Relaxed structures from a DFT study of interstitial Pd in BN (F-43m)

They can include metastable forms and reference structures, such as a clean host or a free molecule. Learned potentials proposed many of the starting structures, and made any amorphous part.

A periodic cell (B64N64Pd, charge +2), relaxed in r2SCAN with forces of up to 0.81 eV/Å left:
129
Lattice="-7.2194 0 7.2194 0 7.2194 7.2194 -7.2194 7.2194 0" pbc="T T T"
B -0.03 0.008 0.032
B -3.571 3.534 0.064
B -5.437 5.423 0.086
B -5.419 3.614 1.814
B -1.807 3.594 1.809
B -7.235 5.417 1.821
B -3.609 5.406 1.823
B -5.425 7.218 1.82
B -7.23 9.003 1.801
N -2.705 2.709 2.705
N -4.515 4.51 2.71
N -6.324 6.313 2.714
N -8.125 8.116 2.71
B -3.514 0.192 3.48
B -1.782 1.823 3.599
B -5.434 1.853 3.585
B -0.063 3.536 3.566
B -7.227 3.616 3.612
B -3.612 3.611 3.613
B -9.014 5.422 3.62
B -5.42 5.411 3.617
B -1.82 5.407 3.612
B -7.223 7.212 3.614
B -3.615 7.209 3.619
B -5.426 8.991 3.603
N -4.513 2.71 4.514
N -6.324 4.508 4.515
N -2.71 4.509 4.515
N -8.123 6.313 4.521
N -4.518 6.311 4.515
N -6.325 8.112 4.515
N -9.853 8.187 4.536
N -8.131 9.918 4.517
B -3.59 1.855 5.442
B -8.974 3.548 5.43
B -5.421 3.611 5.42
B -1.815 3.614 5.423
B -7.213 5.407 5.421
B -3.617 5.411 5.418
B -0.081 5.423 5.446
B -8.992 7.225 5.422
B -5.418 7.208 5.418
B -1.817 7.216 5.427
B -7.234 9.001 5.42
B -3.603 8.992 5.428
B -5.443 10.674 5.432
B -5.457 0.277 5.46
B -10.461 5.171 5.675
N -6.326 2.708 6.324
N -8.114 4.495 6.329
N -4.516 4.508 6.32
N -6.322 6.312 6.32
N -2.714 6.311 6.321
N -8.121 8.119 6.328
N -4.518 8.112 6.322
N -9.921 9.947 6.334
N -6.337 9.896 6.335
N -8.142 11.729 6.333
N -9.873 6.313 6.364
N -11.72 8.199 6.394
B -7.222 3.594 7.223
B -3.614 3.618 7.229
B -5.421 5.406 7.212
B -1.82 5.418 7.236
B -7.219 7.217 7.22
B -3.611 7.213 7.218
B -9.027 9.027 7.232
B -5.418 9.005 7.232
B -1.8 9 7.231
B -7.235 10.83 7.237
B -8.98 5.399 7.272
B -10.834 7.227 7.257
B -12.647 9.046 7.258
N -8.125 2.694 8.124
N -9.914 4.495 8.139
N -6.329 4.496 8.113
N -11.732 6.316 8.138
N -8.124 6.315 8.126
N -4.521 6.312 8.115
N -13.547 8.119 8.135
N -9.928 8.12 8.135
N -6.329 8.119 8.118
N -2.71 8.115 8.121
N -11.735 9.917 8.122
N -8.132 9.928 8.13
N -4.514 9.919 8.125
N -9.935 11.737 8.133
N -6.333 11.729 8.14
N -8.14 13.537 8.14
B -5.429 3.549 8.973
B -7.267 5.4 8.981
B -3.619 5.42 9.009
B -9.033 7.217 9.036
B -5.415 7.231 8.985
B -10.836 9.016 9.034
B -7.23 9.028 9.027
B -3.606 9.049 8.992
B -9.034 10.833 9.034
B -9.026 14.435 9.025
N -4.527 8.197 9.83
N -8.137 4.497 9.916
N -9.93 6.311 9.931
N -6.36 6.316 9.873
N -11.736 8.111 9.931
N -8.131 8.118 9.926
N -13.55 9.896 9.914
N -9.933 9.918 9.934
N -6.331 9.945 9.917
N -11.751 11.67 9.853
N -8.135 11.737 9.935
N -9.946 13.546 9.939
B -5.654 5.187 10.463
B -7.251 7.226 10.836
B -9.029 9.014 10.836
B -10.83 10.788 10.832
N -8.134 6.313 11.733
N -9.929 8.113 11.736
N -6.39 8.197 11.716
N -11.737 9.893 11.735
N -8.123 9.917 11.734
N -13.652 11.628 11.713
N -11.663 14.361 11.679
N -9.856 11.671 11.753
Pd -12.085 12.767 12.084
B -7.255 9.044 12.644
N -8.132 8.118 13.544
N -9.913 9.894 13.55
N -13.585 13.563 13.59
N -11.694 11.635 13.66

A periodic cell (B64N64Pd, charge +2, net moment 2 μB), relaxed in r2SCAN with forces of up to 0.68 eV/Å left:
129
Lattice="-7.2194 0 7.2194 0 7.2194 7.2194 -7.2194 7.2194 0" pbc="T T T"
B -3.565 3.519 0.084
B -5.414 5.402 0.078
B -1.813 3.586 1.805
B -3.611 5.403 1.82
B -5.426 7.213 1.811
B -7.235 8.99 1.791
N -2.71 2.702 2.7
N -4.519 4.507 2.706
N -6.326 6.31 2.707
N -8.127 8.106 2.701
B -3.52 0.18 3.508
B -1.79 1.817 3.601
B -0.093 3.518 3.556
B -3.615 3.607 3.607
B -9.019 5.425 3.619
B -5.423 5.409 3.612
B -1.829 5.404 3.603
B -7.225 7.209 3.608
B -3.621 7.208 3.614
B -5.436 8.983 3.596
N -4.518 2.71 4.508
N -6.327 4.509 4.513
N -2.717 4.507 4.509
N -8.128 6.314 4.517
N -4.522 6.309 4.511
N -6.329 8.108 4.512
N -9.859 8.187 4.515
N -8.144 9.904 4.508
B -5.437 0.258 5.428
B -3.591 1.849 5.428
B -8.982 3.548 5.438
B -5.424 3.61 5.416
B -1.821 3.607 5.415
B -7.219 5.409 5.416
B -3.62 5.41 5.415
B -0.088 5.401 5.406
B -8.999 7.236 5.411
B -5.423 7.205 5.416
B -1.819 7.211 5.418
B -7.243 8.999 5.412
B -3.604 8.983 5.428
B -5.443 10.643 5.44
B -10.463 5.188 5.724
N -6.33 2.708 6.32
N -8.12 4.498 6.328
N -4.522 4.509 6.317
N -6.329 6.311 6.319
N -2.717 6.309 6.317
N -8.127 8.122 6.324
N -4.522 8.109 6.32
N -9.928 9.945 6.328
N -6.343 9.893 6.333
N -8.143 11.725 6.322
N -9.876 6.335 6.364
N -11.725 8.196 6.378
B -5.426 1.824 7.245
B -7.227 3.59 7.219
B -3.619 3.619 7.224
B -5.424 5.409 7.21
B -1.82 5.413 7.225
B -10.841 7.234 7.25
B -7.225 7.22 7.217
B -3.616 7.208 7.217
B -0.01 7.217 7.221
B -9.034 9.031 7.227
B -5.419 9 7.235
B -1.798 8.989 7.227
B -7.239 10.829 7.233
B -8.984 5.4 7.272
N -8.126 2.686 8.117
N -9.91 4.491 8.144
N -6.338 4.498 8.11
N -11.732 6.314 8.134
N -8.134 6.319 8.122
N -4.527 6.314 8.118
N -13.545 8.108 8.115
N -9.936 8.126 8.131
N -6.334 8.122 8.117
N -2.712 8.106 8.118
N -11.742 9.923 8.121
N -8.138 9.931 8.127
N -4.516 9.904 8.134
N -9.941 11.738 8.13
N -6.33 11.725 8.132
N -8.127 13.528 8.117
B -5.447 3.548 8.973
B -7.283 5.401 8.973
B -3.626 5.424 9.01
B -9.041 7.223 9.033
B -5.419 7.238 8.99
B -1.804 7.211 9.015
B -10.843 9.019 9.03
B -7.236 9.031 9.025
B -3.611 9.037 9.001
B -9.039 10.836 9.031
B -5.422 10.826 9.032
B -7.232 12.632 9.033
N -4.524 8.187 9.848
N -8.155 4.492 9.901
N -9.936 6.312 9.926
N -6.376 6.334 9.864
N -11.742 8.11 9.925
N -8.141 8.126 9.926
N -13.56 9.886 9.904
N -9.943 9.925 9.933
N -6.337 9.944 9.918
N -11.771 11.69 9.865
N -8.14 11.738 9.932
N -9.946 13.541 9.935
B -5.735 5.188 10.448
B -7.258 7.235 10.832
B -9.038 9.02 10.835
B -5.436 9.068 10.803
B -10.841 10.786 10.834
B -7.232 10.837 10.83
N -8.144 6.314 11.722
N -9.934 8.11 11.733
N -6.387 8.195 11.715
N -11.743 9.881 11.733
N -8.132 9.922 11.733
N -13.723 11.621 11.654
N -11.681 14.261 11.678
N -9.875 11.689 11.762
Pd -12.066 12.607 12.048
B -7.252 9.044 12.636
N -8.125 8.107 13.534
N -13.536 13.517 13.526
N -9.913 9.885 13.55
N -11.661 11.621 13.709

A periodic cell (B64N64Pd, charge +4), relaxed in r2SCAN with forces of up to 0.31 eV/Å left:
129
Lattice="-7.2194 0 7.2194 0 7.2194 7.2194 -7.2194 7.2194 0" pbc="T T T"
B -1.763 1.768 0.041
B -7.21 7.223 0.02
B -3.559 3.523 0.088
B -5.443 5.458 0.065
B -3.583 1.812 1.807
B -5.411 3.61 1.825
B -1.786 3.585 1.832
B -7.212 5.423 1.819
B -3.609 5.403 1.828
B -8.989 7.227 1.803
B -5.416 7.21 1.816
B -7.205 9.013 1.814
N -2.697 2.7 2.714
N -4.508 4.505 2.712
N -6.31 6.313 2.715
N -8.105 8.121 2.714
B -3.554 0.066 3.557
B -5.417 1.827 3.607
B -7.198 3.61 3.617
B -3.606 3.605 3.619
B -8.962 5.435 3.589
B -5.407 5.408 3.618
B -1.81 5.402 3.621
B -7.205 7.217 3.609
B -3.606 7.192 3.616
B -9.023 9.014 3.609
B -5.41 8.976 3.583
B -7.261 10.782 3.613
N -4.511 2.702 4.511
N -6.312 4.505 4.517
N -2.705 4.505 4.518
N -8.113 6.312 4.514
N -4.507 6.312 4.517
N -9.925 8.114 4.51
N -6.309 8.121 4.516
N -8.141 9.898 4.526
B -7.198 1.792 5.438
B -3.616 1.805 5.413
B -5.406 3.605 5.419
B -1.829 3.599 5.426
B -7.199 5.408 5.413
B -3.607 5.407 5.419
B -9.01 7.222 5.396
B -5.409 7.207 5.413
B -1.788 7.197 5.439
B -7.256 8.976 5.414
B -8.908 3.509 5.509
B -0.054 5.446 5.462
B -3.56 8.943 5.489
B -5.705 10.793 5.694
B -10.505 5.221 5.761
N -6.306 2.697 6.324
N -8.098 4.49 6.336
N -4.512 4.512 6.32
N -9.91 6.328 6.336
N -6.32 6.317 6.31
N -2.698 6.312 6.322
N -11.735 8.106 6.303
N -8.141 8.103 6.313
N -4.504 8.112 6.329
N -9.939 9.919 6.322
N -8.146 11.723 6.345
N -6.371 9.831 6.41
B -7.2 3.585 7.231
B -3.616 3.61 7.217
B -5.418 5.419 7.194
B -1.807 5.423 7.231
B -10.856 7.229 7.237
B -7.233 7.209 7.205
B -3.583 7.224 7.21
B -12.634 9.02 7.224
B -9.045 9.019 7.216
B -8.977 5.374 7.274
B -5.405 8.99 7.253
B -7.277 10.836 7.284
N -8.1 2.695 8.14
N -9.912 4.489 8.142
N -6.343 4.521 8.096
N -11.73 6.313 8.132
N -8.148 6.311 8.107
N -4.506 6.354 8.08
N -13.523 8.118 8.131
N -9.944 8.115 8.115
N -6.335 8.132 8.106
N -2.687 8.114 8.132
N -11.734 9.937 8.133
N -8.141 9.924 8.134
N -4.506 9.91 8.135
N -9.922 11.734 8.123
N -6.323 11.73 8.134
N -8.108 13.534 8.127
B -5.404 7.311 8.931
B -5.458 3.624 8.98
B -7.273 5.407 8.986
B -3.549 5.468 8.954
B -9.05 7.212 9.023
B -10.849 8.998 9.004
B -7.23 9.034 9.03
B -9.004 10.846 9.013
N -11.883 11.966 9.718
N -6.479 6.414 9.829
N -8.113 4.504 9.939
N -9.924 6.305 9.931
N -11.723 8.102 9.92
N -8.143 8.128 9.922
N -4.506 8.159 9.889
N -13.511 9.943 9.949
N -9.881 9.897 9.879
N -6.322 9.928 9.924
N -8.113 11.728 9.931
N -9.906 13.535 9.925
B -5.355 5.898 10.351
B -7.272 7.258 10.835
B -8.966 8.958 10.862
B -10.471 10.434 10.999
N -11.875 13.722 11.505
Pd -11.8 11.788 11.622
N -8.12 6.313 11.738
N -9.902 8.091 11.749
N -6.341 8.142 11.72
N -11.615 9.787 11.685
N -8.095 9.9 11.749
N -9.802 11.675 11.78
N -13.705 11.581 11.92
B -5.457 7.262 12.617
N -13.523 13.529 13.529
N -8.102 8.107 13.55
N -9.893 9.888 13.573
N -11.72 11.708 13.651

A periodic cell (B64N64Pd), relaxed in r2SCAN with forces of up to 0.34 eV/Å left:
129
Lattice="-7.2194 0 7.2194 0 7.2194 7.2194 -7.2194 7.2194 0" pbc="T T T"
B -1.784 1.782 0.003
B -0.113 0.058 0.072
B -3.539 3.502 0.054
B -5.747 5.573 0.321
B -1.831 0.004 1.827
B -3.606 1.829 1.779
B -1.791 3.611 1.822
B -3.623 5.404 1.817
B -5.436 7.256 1.848
N -2.699 2.716 2.707
N -4.523 4.51 2.703
N -6.34 6.321 2.723
N -8.122 8.132 2.713
B -3.555 0.07 3.499
B -3.607 3.62 3.599
B -5.424 5.413 3.612
B -1.804 5.412 3.613
B -7.231 7.224 3.618
B -3.613 7.21 3.605
B -9.007 9.038 3.612
B -5.412 9.013 3.601
N -4.51 2.725 4.486
N -6.322 4.507 4.506
N -2.712 4.512 4.509
N -8.122 6.309 4.508
N -4.519 6.314 4.507
N -9.906 8.138 4.495
N -6.321 8.118 4.511
N -8.116 9.933 4.513
B -5.262 0.316 5.088
B -3.578 1.846 5.394
B -5.416 3.611 5.406
B -7.218 5.407 5.414
B -3.613 5.414 5.412
B -9.014 7.207 5.402
B -5.417 7.219 5.413
B -1.807 7.216 5.419
B -7.218 9.026 5.412
B -3.588 8.993 5.408
B -5.345 10.74 5.397
B -9.036 10.818 5.417
B -0.092 5.395 5.484
B -10.509 5.086 5.566
N -6.321 2.708 6.307
N -8.104 4.489 6.319
N -4.515 4.509 6.31
N -9.84 6.266 6.339
N -6.321 6.314 6.311
N -2.714 6.313 6.318
N -8.126 8.117 6.306
N -4.51 8.117 6.313
N -11.71 8.209 6.265
N -9.928 9.931 6.307
N -6.311 9.922 6.316
N -8.179 11.685 6.332
B -5.426 1.818 7.208
B -7.21 3.6 7.225
B -3.619 3.605 7.218
B -5.416 5.413 7.215
B -1.837 5.409 7.244
B -10.851 7.199 7.2
B -7.226 7.218 7.21
B -3.609 7.221 7.221
B -9.036 9.013 7.207
B -5.413 9.024 7.216
B -7.242 10.808 7.22
B -8.982 5.394 7.254
N -8.114 2.707 8.129
N -9.911 4.498 8.141
N -6.315 4.511 8.116
N -8.116 6.31 8.122
N -4.517 6.32 8.114
N -13.553 8.144 8.135
N -9.944 8.106 8.103
N -6.326 8.124 8.101
N -2.705 8.125 8.122
N -11.74 9.925 8.117
N -8.14 9.909 8.114
N -4.508 9.916 8.128
N -9.948 11.723 8.125
N -11.785 6.342 8.209
N -6.377 11.677 8.192
N -8.205 13.549 8.193
B -7.217 1.824 9.039
B -5.418 3.612 9.026
B -7.23 5.416 9.014
B -3.615 5.421 9.024
B -9.037 7.208 9.012
B -5.42 7.243 8.996
B -10.842 9.012 9.012
B -7.233 9.017 9.008
B -9.041 10.816 9.017
B -5.42 10.817 9.027
B -7.29 12.633 9.078
N -4.5 8.197 9.844
N -8.117 4.515 9.932
N -9.93 6.308 9.922
N -6.363 6.332 9.869
N -11.74 8.123 9.931
N -8.14 8.115 9.907
N -13.534 9.933 9.933
N -9.934 9.909 9.906
N -6.33 9.935 9.905
N -11.731 11.739 9.917
N -8.144 11.719 9.934
N -9.917 13.541 9.913
B -5.432 5.483 10.74
B -7.242 7.218 10.806
B -9.032 9.008 10.815
B -5.418 9.075 10.762
B -14.43 10.839 10.839
B -10.83 10.806 10.807
B -7.225 10.824 10.823
B -9.02 12.63 10.818
N -11.809 13.808 11.365
N -8.128 6.319 11.738
N -9.923 8.102 11.72
N -6.375 8.191 11.675
N -11.716 9.871 11.684
N -8.112 9.905 11.715
N -13.536 11.734 11.731
N -9.853 11.671 11.674
B -7.232 9.028 12.632
B -8.97 10.759 12.632
Pd -12.17 13.098 13.101
N -8.136 8.132 13.539
N -9.855 9.845 13.546
N -11.456 11.367 13.453
N -13.904 13.461 13.808

A periodic cell (B64N64Pd, charge -2), relaxed in r2SCAN with forces of up to 0.52 eV/Å left:
129
Lattice="-7.2194 0 7.2194 0 7.2194 7.2194 -7.2194 7.2194 0" pbc="T T T"
B -3.588 3.6 0.047
B -5.455 5.421 0.054
B -3.607 5.406 1.838
B -5.428 7.222 1.826
B -7.23 9.023 1.819
B -1.804 3.601 1.854
N -2.716 2.692 2.726
N -4.528 4.506 2.72
N -6.331 6.314 2.716
N -8.135 8.114 2.713
B -3.621 3.602 3.616
B -0.002 3.618 3.616
B -5.429 5.406 3.615
B -7.24 7.21 3.622
B -3.611 7.22 3.609
B -9.042 9.012 3.619
B -5.42 9.027 3.617
N -4.53 2.706 4.511
N -6.326 4.503 4.509
N -2.715 4.511 4.512
N -8.136 6.294 4.521
N -4.522 6.315 4.511
N -9.956 8.127 4.51
N -6.328 8.119 4.512
N -8.131 9.925 4.512
B -5.492 0.079 5.422
B -3.633 1.801 5.42
B -5.43 3.603 5.418
B -1.812 3.607 5.413
B -7.236 5.393 5.431
B -3.62 5.412 5.412
B -9.069 7.213 5.447
B -5.432 7.216 5.417
B -1.805 7.22 5.415
B -7.229 9.022 5.418
B -3.604 9.015 5.426
B -10.56 5.182 6.182
N -6.322 2.701 6.326
N -8.083 4.453 6.31
N -4.524 4.511 6.31
N -6.333 6.312 6.309
N -2.715 6.316 6.309
N -11.765 8.148 6.333
N -8.13 8.129 6.308
N -4.521 8.118 6.308
N -9.938 9.925 6.308
N -6.323 9.929 6.307
N -8.126 11.733 6.308
N -9.915 6.49 6.482
B -9.238 5.163 7.042
B -5.428 1.813 7.225
B -7.219 3.609 7.227
B -3.62 3.603 7.209
B -5.442 5.415 7.21
B -1.805 5.414 7.209
B -7.255 7.2 7.236
B -3.622 7.225 7.211
B -0.011 7.218 7.226
B -9.035 9.016 7.213
B -5.418 9.028 7.219
B -1.813 9.011 7.227
B -7.22 10.831 7.213
B -10.843 7.278 7.273
N -8.127 2.699 8.138
N -6.337 4.51 8.107
N -4.533 6.327 8.087
N -13.549 8.123 8.134
N -9.942 8.149 8.14
N -6.325 8.136 8.093
N -2.713 8.124 8.111
N -11.745 9.923 8.108
N -8.12 9.92 8.095
N -4.52 9.9 8.136
N -9.925 11.724 8.088
N -6.339 11.736 8.135
N -8.125 13.537 8.111
N -9.939 4.457 8.245
N -11.749 6.329 8.161
N -8.095 6.353 8.154
B -5.431 3.617 8.997
B -7.26 5.446 8.987
B -3.623 5.418 8.967
B -9.01 7.205 8.999
B -5.443 7.237 8.992
B -1.819 7.219 9.003
B -10.831 9.012 9.005
B -7.223 9.018 9.007
B -3.625 9.032 9.011
B -9.014 10.812 8.988
B -5.42 10.822 9.02
B -7.214 12.626 9.007
N -9.914 9.856 9.847
N -11.763 11.727 9.809
N -9.928 13.552 9.828
N -8.12 4.514 9.94
N -9.929 6.32 9.935
N -6.381 6.335 9.866
N -11.741 8.123 9.933
N -8.129 8.122 9.913
N -4.537 8.179 9.863
N -13.543 9.929 9.931
N -6.32 9.926 9.908
N -8.064 11.714 9.851
B -9.025 5.417 10.828
B -5.537 5.511 10.796
B -7.241 7.243 10.813
B -3.698 7.317 10.798
B -9 8.995 10.812
B -5.444 9.037 10.817
B -10.74 10.697 10.787
B -7.206 10.799 10.816
B -8.929 12.542 10.797
N -9.536 11.328 11.506
N -12.068 13.884 11.551
N -8.126 6.323 11.729
N -9.926 8.115 11.728
N -6.382 8.179 11.738
N -8.052 9.838 11.726
N -11.72 9.914 11.734
N -13.549 11.749 11.733
Pd -10.855 12.532 11.679
B -7.221 5.427 12.639
B -7.221 9.016 12.633
B -8.94 10.727 12.645
B -12.62 10.856 12.657
N -8.126 8.114 13.545
N -9.918 9.88 13.551
N -13.554 13.551 13.55
N -11.833 11.682 13.735

A periodic cell (B64N64Pd, charge -1, net moment 1 μB), relaxed in r2SCAN with forces of up to 0.29 eV/Å left:
129
Lattice="-7.2194 0 7.2194 0 7.2194 7.2194 -7.2194 7.2194 0" pbc="T T T"
B -1.782 1.782 0.003
B -3.541 3.497 0.05
B -0.116 0.052 0.068
B -5.735 5.581 0.309
B -1.829 0.002 1.83
B -3.609 1.832 1.782
B -1.795 3.615 1.819
B -3.627 5.412 1.812
B -5.432 7.25 1.844
N -2.698 2.717 2.707
N -4.522 4.513 2.705
N -6.34 6.322 2.728
N -8.122 8.132 2.716
B -3.564 0.067 3.497
B -3.608 3.621 3.6
B -5.424 5.414 3.611
B -1.804 5.415 3.611
B -7.23 7.223 3.621
B -3.612 7.214 3.606
B -9.01 9.036 3.616
N -4.509 2.731 4.49
N -6.322 4.509 4.507
N -2.71 4.514 4.508
N -8.124 6.309 4.509
N -4.517 6.314 4.51
N -9.906 8.135 4.496
N -6.319 8.121 4.512
N -8.118 9.932 4.513
B -5.247 0.312 5.091
B -3.582 1.843 5.398
B -5.415 3.611 5.407
B -7.219 5.407 5.415
B -3.61 5.414 5.414
B -9.018 7.204 5.412
B -5.416 7.221 5.414
B -1.803 7.217 5.42
B -7.219 9.026 5.416
B -5.342 10.737 5.402
B -9.035 10.818 5.42
B -0.094 5.404 5.487
B -10.518 5.095 5.577
N -6.319 2.708 6.307
N -8.1 4.49 6.318
N -4.516 4.512 6.313
N -9.837 6.271 6.347
N -6.318 6.314 6.312
N -2.713 6.315 6.32
N -8.124 8.118 6.311
N -4.509 8.118 6.314
N -11.699 8.21 6.269
N -9.924 9.934 6.309
N -6.313 9.919 6.318
N -8.178 11.683 6.333
B -5.419 1.81 7.203
B -7.21 3.601 7.223
B -3.616 3.605 7.218
B -8.987 5.399 7.248
B -5.416 5.414 7.221
B -10.865 7.185 7.184
B -7.224 7.218 7.213
B -3.608 7.223 7.223
B -9.038 9.013 7.212
B -5.411 9.028 7.218
B -7.237 10.812 7.224
B -9.052 12.629 7.245
N -8.113 2.708 8.13
N -9.914 4.498 8.141
N -6.315 4.51 8.119
N -8.116 6.311 8.124
N -4.515 6.321 8.117
N -13.553 8.143 8.133
N -9.943 8.106 8.105
N -6.327 8.128 8.101
N -2.706 8.125 8.124
N -11.738 9.924 8.114
N -8.14 9.909 8.116
N -4.509 9.915 8.132
N -9.946 11.723 8.126
N -11.781 6.349 8.211
N -6.379 11.682 8.2
N -8.207 13.549 8.198
B -7.232 5.42 9.015
B -3.612 5.42 9.027
B -9.037 7.212 9.012
B -5.421 7.246 8.998
B -14.435 9.038 9.036
B -10.838 9.012 9.012
B -7.232 9.021 9.012
B -12.634 10.829 9.026
B -9.038 10.817 9.02
B -5.423 10.821 9.026
B -7.279 12.631 9.072
N -4.501 8.2 9.841
N -8.119 4.514 9.928
N -9.932 6.312 9.923
N -6.366 6.333 9.868
N -11.738 8.125 9.931
N -8.14 8.117 9.908
N -13.536 9.93 9.929
N -9.932 9.91 9.907
N -6.33 9.939 9.905
N -11.73 11.736 9.915
N -8.144 11.72 9.936
N -9.915 13.543 9.911
B -5.427 5.486 10.738
B -7.238 7.225 10.813
B -12.628 9.015 10.817
B -9.028 9.011 10.818
B -5.418 9.07 10.774
B -14.433 10.836 10.835
B -10.824 10.812 10.81
B -7.226 10.824 10.823
B -9.025 12.627 10.82
N -11.813 13.802 11.342
N -8.132 6.32 11.734
N -9.921 8.103 11.721
N -6.37 8.202 11.666
N -11.714 9.87 11.681
N -8.111 9.904 11.718
N -13.55 11.718 11.717
N -9.846 11.67 11.678
B -10.804 8.996 12.629
B -7.229 9.023 12.626
B -8.977 10.771 12.629
Pd -12.218 13.046 13.055
N -8.137 8.136 13.54
N -9.85 9.841 13.547
N -11.457 11.342 13.451
N -13.926 13.46 13.804

A periodic cell (B64N64Pd, charge +1, net moment 1 μB), relaxed in r2SCAN with forces of up to 0.17 eV/Å left:
129
Lattice="-7.2194 0 7.2194 0 7.2194 7.2194 -7.2194 7.2194 0" pbc="T T T"
B -1.788 1.792 0.004
B -3.553 3.522 0.048
B -0.108 0.069 0.087
B -5.727 5.526 0.358
B -1.824 0.012 1.821
B -3.598 1.832 1.773
B -3.615 5.396 1.824
B -5.437 7.249 1.851
N -2.694 2.719 2.703
N -4.519 4.506 2.709
N -6.341 6.316 2.724
N -8.118 8.133 2.712
B -3.528 0.079 3.477
B -1.78 1.825 3.606
B -3.599 3.622 3.599
B -5.421 5.411 3.616
B -1.803 5.411 3.614
B -7.227 7.226 3.62
B -3.612 7.208 3.611
B -5.412 9.01 3.604
N -4.507 2.725 4.484
N -6.323 4.505 4.505
N -2.708 4.513 4.51
N -8.123 6.309 4.507
N -4.516 6.311 4.509
N -9.898 8.14 4.489
N -6.319 8.118 4.513
N -8.112 9.936 4.514
B -5.235 0.386 5.023
B -3.565 1.848 5.377
B -5.415 3.615 5.407
B -1.822 3.593 5.414
B -7.216 5.408 5.414
B -3.612 5.412 5.414
B -9.01 7.208 5.4
B -5.415 7.215 5.414
B -1.808 7.217 5.422
B -7.218 9.021 5.413
B -3.59 8.994 5.411
B -5.349 10.738 5.402
B -0.113 5.385 5.492
B -10.537 5.114 5.564
N -6.32 2.708 6.305
N -8.107 4.492 6.316
N -4.516 4.508 6.31
N -9.867 6.27 6.335
N -6.319 6.312 6.311
N -2.711 6.312 6.319
N -8.128 8.114 6.307
N -4.509 8.117 6.312
N -11.713 8.186 6.26
N -9.932 9.921 6.309
N -6.311 9.918 6.316
N -8.185 11.675 6.336
B -5.433 1.818 7.207
B -7.211 3.604 7.225
B -3.622 3.602 7.215
B -5.416 5.413 7.215
B -1.846 5.403 7.245
B -10.832 7.197 7.214
B -7.222 7.215 7.21
B -3.608 7.221 7.218
B -9.037 9.006 7.21
B -5.411 9.02 7.215
B -7.247 10.792 7.225
B -8.984 5.391 7.253
N -8.111 2.71 8.128
N -9.912 4.501 8.14
N -6.314 4.51 8.116
N -8.119 6.309 8.119
N -4.513 6.319 8.113
N -13.548 8.142 8.136
N -9.947 8.098 8.105
N -6.326 8.124 8.101
N -2.703 8.127 8.117
N -11.741 9.916 8.111
N -8.143 9.901 8.116
N -4.507 9.917 8.124
N -9.948 11.716 8.124
N -11.779 6.328 8.196
N -6.375 11.65 8.21
N -8.205 13.541 8.193
B -7.218 1.826 9.041
B -9.007 3.613 9.039
B -5.417 3.607 9.019
B -7.227 5.416 9.01
B -3.61 5.416 9.015
B -9.035 7.204 9.017
B -5.418 7.242 8.986
B -10.843 9.01 9.015
B -7.235 9.012 9.01
B -9.043 10.811 9.02
B -5.414 10.806 9.038
B -7.291 12.628 9.087
N -4.497 8.193 9.839
N -8.11 4.518 9.934
N -9.929 6.307 9.925
N -6.352 6.332 9.874
N -11.739 8.118 9.93
N -8.14 8.11 9.911
N -13.53 9.936 9.934
N -9.936 9.907 9.91
N -6.331 9.932 9.906
N -11.729 11.734 9.911
N -8.147 11.715 9.939
N -9.907 13.542 9.9
B -5.417 5.472 10.716
B -5.409 9.091 10.745
B -7.241 7.216 10.803
B -9.034 9.007 10.819
B -14.429 10.838 10.838
B -10.833 10.803 10.809
B -7.227 10.823 10.827
B -9.02 12.634 10.819
N -11.76 13.789 11.355
N -8.12 6.315 11.748
N -9.922 8.102 11.725
N -6.374 8.207 11.655
N -11.718 9.875 11.693
N -8.12 9.911 11.72
N -13.513 11.74 11.746
N -9.871 11.686 11.682
B -7.234 9.038 12.632
B -8.979 10.769 12.637
Pd -12.285 13.182 13.048
N -8.128 8.131 13.54
N -9.871 9.863 13.544
N -11.505 11.437 13.469
N -13.923 13.401 13.886
